Simulation summary

At the r2SCAN meta-GGA level, YSc3In2N6 (space group Amm2) shows a cell volume per atom of 12.5 Å^3/atom.
At the r2SCAN meta-GGA level, Co1 Fe1 Ni5 (space group R3m) shows a cell volume per atom of 10.7 Å^3/atom.
According to HSE06 hybrid DFT, BaCaPH (space group P63mc) has a cell volume per atom of 26.8 Å^3/atom.
According to r2SCAN+SOC, In5 Pd1 Y3 (space group P$\bar{6}$2m) (-0.75% uniaxial strain along [1-100]) has a cell volume per atom of 23.9 Å^3/atom.
According to PET-OMat-S (machine-learned potential), Al4 As1 N2 P1 (space group R3m) (+2.4% biaxial strain in the (11-20) plane) has a cell volume per atom of 16.2 Å^3/atom.
According to DFT-LDA, Ca1 Fe1 P2 Rh1 (space group I$\bar{4}$m2) has a cell volume per atom of 14.3 Å^3/atom.
According to DFT (PBEsol), Al1 In5 Zr4 (space group P4/mmm) has a cell volume per atom of 21.3 Å^3/atom.
At the DFT (PBEsol) level, Ni3 Ru1 Y4 (space group I4/mmm) (+1.5% biaxial strain in the (001) plane) shows a cell volume per atom of 19.0 Å^3/atom.
According to HSE06 hybrid DFT, Ac1 Fe1 H6 Li1 (space group P3m1) (-1.5% uniaxial strain along [0001]) has a cell volume per atom of 9.8 Å^3/atom.
According to rev-vdW-DF2, F2 O2 Pd1 (space group P$\bar{1}$) (at 0.5 GPa) has a cell volume per atom of 12.6 Å^3/atom.
According to DFT (PBEsol), N5 Si1 Zr4 (space group R$\bar{3}$m) has a cell volume per atom of 11.0 Å^3/atom.
At the SevenNet-0 (machine-learned potential) level, Ba2 Fe3 O9 Sr1 (space group P$\bar{3}$m1) shows a cell volume per atom of 12.8 Å^3/atom.
At the r2SCAN meta-GGA level, O4 Ti1 V1 (space group I4$_{1}$md) (+2% uniaxial strain along [100]) shows a cell volume per atom of 10.3 Å^3/atom.
According to r2SCAN meta-GGA, Ba2 Cd1 Zn1 (space group Imm2) has a cell volume per atom of 34.3 Å^3/atom.
At the PET-OMat-S (machine-learned potential) level, Ge2 Ru6 Si1 (space group P$\bar{6}$2m) shows a cell volume per atom of 13.8 Å^3/atom.
At the SevenNet-l3i5 (machine-learned potential) level, L12 TiCo3 (space group Pm-3m) shows a cell volume per atom of 11.7 Å^3/atom. Experiment gives it a volume of 11.80 Å³/atom (diffraction).
According to HSE12, Ba1 Cu1 Ge2 Zn1 (space group I$\bar{4}$m2) has a cell volume per atom of 20.9 Å^3/atom.
According to DFT (PBEsol), Ge1 O4 Sr2 (space group I4/mmm) has a cell volume per atom of 12.9 Å^3/atom.
At the PET-OMat-S (machine-learned potential) level, Mn3Ni5 (space group Cmmm) (+2% uniaxial strain along [010]) shows a cell volume per atom of 11.8 Å^3/atom.
According to PET-OMAD-S (machine-learned potential), Zn2SnPbAs2Sb2 (space group Fmm2) has a cell volume per atom of 28.6 Å^3/atom.
At the DFT (PBEsol) level, C3 Si7 (space group Cm) shows a cell volume per atom of 13.8 Å^3/atom.
According to PET-OMat-S (machine-learned potential), Cr5 Mg1 Se8 (space group F$\bar{4}$3m) has a cell volume per atom of 21.9 Å^3/atom.
According to DFT (PBEsol), InGaTe2 (space group I4/mcm) has a cell volume per atom of 28.4 Å^3/atom.
According to r2SCAN meta-GGA, CuCd2GaTe4 (space group I-42m) has a cell volume per atom of 31.2 Å^3/atom.